Calculated properties

Cr5Ge3 [I4/mcm, #140]
functional: AM05
lattice constant a: 9.188 Å
lattice constant c: 4.637 Å
measured: a = 9.41, c = 4.783 Å (D8_m (W5Si3 type))

C15 YAl2
functional: DFT (PBEsol)
formation energy: -0.55 eV/atom
measured: formation enthalpy -151 kJ/mol (298 K)

SrSn2Se4 [Fdd2, #43]
functional: DFT (PBEsol)
remark: it relaxed far from the starting structure
formation energy: -0.82 eV/atom

rhombohedral KIO3
functional: BLYP
formation energy: -0.88 eV/atom
measured: KIO3 (P1): formation enthalpy -508.4 kJ/mol (298 K)

beta-PbF2
functional: HSE06, corrected for spin-orbit coupling
calculated least direct gap: 5.48 eV
measured: band gap 5.0 eV (cubic)

LiBa4Ta3O12 [P6_3mc, #186]
functional: r2SCAN+D3
formation energy: -3.29 eV/atom

CsH2PO4 [P21/m]
functional: HSEsol
bulk modulus: 25 GPa

Ni2MnIn [Fm-3m]
functional: PBE+D3
formation energy: -0.09 eV/atom
measured: formation enthalpy -98 kJ/mol, or -0.254 eV per atom (give or take 0.021, by direct reaction calorimetry)

Ba2GdInSe5 [Cmc2_1, #36]
functional: DFT (PBE)
lattice constant a: 4.323 Å
lattice constant b: 19.191 Å
lattice constant c: 13.457 Å
measured: a = 4.269, b = 18.79, c = 13.269 Å (153 K, diffraction, on the paper's own axes)

LuNiSi3 [Cmmm, #65]
functional: DFT (PBE)
lattice constant a: 3.900 Å
lattice constant b: 20.892 Å
lattice constant c: 3.901 Å

honeycomb Li2IrO3
functional: DFT (LDA)
remark: the same as without the splitting, since it is a metal in LDA
highest phonon at Γ with LO-TO splitting: 636 cm⁻¹

La5Si3 [I4/mcm, #140]
functional: LAK
lattice constant a: 8.103 Å
lattice constant c: 14.391 Å
measured: a = 7.95 Å

orthorhombic GeSe
functional: DFT (LDA)
remark: of the electrons alone, at long wavelengths
refractive index: 4.71
birefringence: 0.291
measured: refractive index 4.25 (at 589 nm)

Ca2Fe2O5 [Pnma]
functional: rVV10
elastic constant C33: 190 GPa
elastic constant C44: 57.7 GPa
elastic constant C66: 54.8 GPa

Cu2ZnSnSe4 [I-42m]
functional: hybrid DFT (HSE06)
calculated least direct gap: 0.69 eV
measured: Cu2ZnSnSe4 (I-4): band gap 0.98 eV (powder, diffuse reflectance)

langasite-type Sr3Ga3TaSi2O14
functional: r2SCANh
remark: of the electrons alone, at long wavelengths
refractive index: 1.77
birefringence: 0.0525

La2ZrS5 [Pnma, #62]
functional: optB88-vdW
volume: 22.0 Å³/atom
measured: volume 21.71 Å³/atom (100 K, diffraction)

BaSm2ZnO5 [Pnma, #62]
functional: DFT (PBE)
electronic permittivity: 4.65

MoBr3 [Pmmn, #59]
functional: revTPSS
remark: it relaxed far from the starting structure
lattice constant a: 6.077 Å
lattice constant b: 14.300 Å
lattice constant c: 8.346 Å
measured: a = 6.077, b = 11.442, c = 6.605 Å (298 K, diffraction, on the paper's own axes)

Eu2W3O12 [C2/c, #15], geometry optimized with r2SCAN
functional: hybrid DFT (HSE06)
remark: on the structure from r²SCAN
electronic permittivity: 3.76

CoNb2O6 [Pbcn]
functional: r2SCANh
formation energy: -2.63 eV/atom

covellite CuS [P63/mmc]
functional: RPBE
volume: 17.9 Å³/atom
measured: volume 16.82 Å³/atom (55 K, diffraction)

KOH [P2_1/c, #14]
functional: DFT (PBEsol)
volume: 13.2 Å³/atom
measured: volume 14.04 Å³/atom (diffraction)

orthoferrite SmFeO3 [Pnma]
functional: r2SCAN+D4
remark: 4f moments left out
spin moment of Fe: 3.79 μB
measured: ordered moment 3.692 μB (single crystal, for Fe, single-crystal neutron diffraction at 300 K)